| Crystal | Space group | System | Method | Remark | Result | observed |
|---|---|---|---|---|---|---|
| Pt2BaSb2 (110) surface | C2/m | 4.8 Å thick | vdW-DF2 | doubtful: it includes the strain energy of another functional's geometry | surface energy 0.3 J/m² | - |
| AgP2BiSe6 | R-3 | - | rev-vdW-DF2 | - | volume 26 Å³ per atom | volume = 25.30 Å³/atom (293 K, diffraction) |
| Ag7Pt3 (110) surface | Pmm2 | 6.9 Å thick | HSE12s | - | work function 4.7 eV | - |
| Ir2RhTe6 | C2/m | - | LDA | - | volume 24 Å³ per atom | - |